{"compound": "B1 lead monotelluride", "observed": "volume = 33.90 Å³/atom (diffraction)", "method": "DFT (PBEsol)", "cell volume per atom [Å^3/atom]": 33.4}
{"compound": "cubic ordered GaP0.875As0.125", "space_group": "No. 216", "system": "+2.25% biaxial strain in the (111) plane, other dimensions held", "method": "HSE06@PBE", "computed bandgap energy [eV]": 1.72}
{"compound": "hexagonal CCaFKO3", "space_group": "No. 187", "observed": "volume = 14.34 Å³/atom (295 K, diffraction)", "method": "DFT (PBEsol)", "cell volume per atom [Å^3/atom]": 14.1}
{"compound": "cubic InN4Ti3", "space_group": "No. 221", "method": "DFT-LDA", "remark": "doubtful", "G_Hill [GPa]": 151.1}
{"compound": "orthorhombic ordered WGe0.5Si1.5", "space_group": "No. 38", "system": "-1.5% biaxial strain in the (100) plane", "method": "PET-OMAD-S (machine-learned potential)", "cell volume per atom [Å^3/atom]": 13.4}
{"compound": "rhombohedral Au2IO3", "space_group": "No. 166", "method": "SevenNet-l3i5 (machine-learned potential)", "formation energy per atom [eV atom⁻¹]": 0.04}
{"compound": "rhombohedral AsI3 (arsenous iodide)", "space_group": "No. 148", "method": "r2SCAN+D3(BJ)", "remark": "doubtful", "average nearest-neighbor distance ⟨dNN⟩ [angstrom]": 2.669, "shortest As nearest-neighbour distance [angstrom]": 2.669, "d_max from As to its first coordination shell [angstrom]": 3.211}
{"compound": "willemite-II trisilicon tetranitride", "space_group": "No. 220", "observed": "Si3N4 (amorphous): electron mass = 0.5 m_e (film, approximate value)", "method": "DFT (PBEsol)", "effective mass of electrons [m_e]": 0.76}
{"compound": "tetragonal InNi3", "space_group": "No. 139", "observed": "InNi3 (P63/mmc): Debye temperature = 297 K (single crystal, calorimetric, low-temperature specific heat)", "method": "SevenNet-l3i5 (machine-learned potential)", "elastic stiffness constant C44 [GPa]": 79.42, "ν (Hill average)": 0.357, "polycrystalline longitudinal sound velocity [km s⁻¹]": 4.824, "isotropic aggregate VS [km s⁻¹]": 2.276, "θD from elastic constants [K]": 324.3}
{"compound": "monoclinic NaHSeO4 (sodium biselenate)", "space_group": "No. 14", "observed": "volume = 13.01 Å³/atom (diffraction)", "method": "MACE-MPA-0+D3(BJ) (machine-learned potential)", "cell volume per atom [Å^3/atom]": 13.3}
{"compound": "trigonal CO8Si3", "space_group": "No. 156", "method": "SevenNet-0 (machine-learned potential)", "cell volume per atom [Å^3/atom]": 15.4}
{"compound": "GaBAsSb", "space_group": "P3m1", "method": "DFT (PBEsol)", "D_calc [g/cm³]": 5.904, "average nearest-neighbor distance ⟨dNN⟩ [angstrom]": 2.257, "cell length a [angstrom]": 3.302, "cell parameter along the c axis [angstrom]": 8.256, "average distance from the B site to its 4 nearest neighbors [angstrom]": 2.095}
{"compound": "rhombohedral As2BeGe", "space_group": "No. 160", "method": "PET-MAD-S 1.6 (machine-learned potential)", "G_Hill [GPa]": 49.02, "isotropic Young's modulus in the Voigt–Reuss–Hill (VRH) scheme [GPa]": 118.4, "elastic stiffness constant C11 [GPa]": 143.0, "elastic stiffness constant C12 [GPa]": 37.02, "elastic stiffness constant C13 [GPa]": 26.44, "elastic stiffness constant C33 [GPa]": 141.4}
{"compound": "rock-salt silver monobromide", "system": "+1% biaxial strain in the (111) plane, other dimensions held", "method": "r2SCAN meta-GGA", "strain energy per atom [meV/atom]": 1.223, "average of the two in-plane principal stresses (tension taken as positive) [GPa]": 0.882}
{"compound": "tetragonal B2NP", "space_group": "No. 115", "method": "r2SCAN+rVV10", "effective mass of electrons [m_e]": 0.30}
{"compound": "cubic HfO6PbSr2", "space_group": "No. 225", "method": "DFT (PBEsol)", "computed bandgap energy [eV]": 2.66}
{"compound": "Ruddlesden-Popper Sr2ZrO4", "space_group": "I4/mmm", "method": "DFT (PBEsol)", "cell volume per atom [Å^3/atom]": 15.2}
{"compound": "rhombohedral C4GeHf2Si3", "space_group": "No. 160", "method": "DFT-LDA", "formation energy per atom [eV atom⁻¹]": -0.07}
{"compound": "cubic AgLi", "space_group": "No. 221", "system": "on the lattice of MgAg", "method": "DFT (PBEsol)", "density of states within about 0.2 eV of the Fermi energy [states/eV per atom]": 0.296, "elastic stiffness constant C11 [GPa]": 19.92, "elastic stiffness constant C12 [GPa]": 20.95, "elastic stiffness constant C44 [GPa]": 24.01}
{"compound": "Ba2BiTaO6", "space_group": "C2/m", "method": "DFT (PBEsol)", "cell volume per atom [Å^3/atom]": 15.7}
{"compound": "hexagonal MgS (magnesium monosulfide)", "space_group": "No. 186", "system": "at 12 GPa", "observed": "MgS (Fm-3m) at ambient pressure: volume = 17.61 Å³/atom (diffraction)", "method": "PET-MAD-S 1.6 (machine-learned potential)", "cell volume per atom [Å^3/atom]": 19.5}
{"compound": "tetragonal I6NaPb2Rb", "space_group": "No. 123", "method": "HSEsol", "computed bandgap energy [eV]": 1.43}
{"compound": "rhombohedral SbScSeTe2", "space_group": "No. 160", "system": "-1% biaxial strain in the (0001) plane", "method": "DFT-LDA", "remark": "doubtful", "density of states within about 0.2 eV of the Fermi energy [states/eV per atom]": 0.026}
{"compound": "WMoO6", "space_group": "Cmcm", "system": "-1.5% biaxial strain in the (001) plane", "method": "DFT (PBEsol)", "remark": "doubtful", "average of the two in-plane principal stresses (tension taken as positive) [GPa]": -5.705}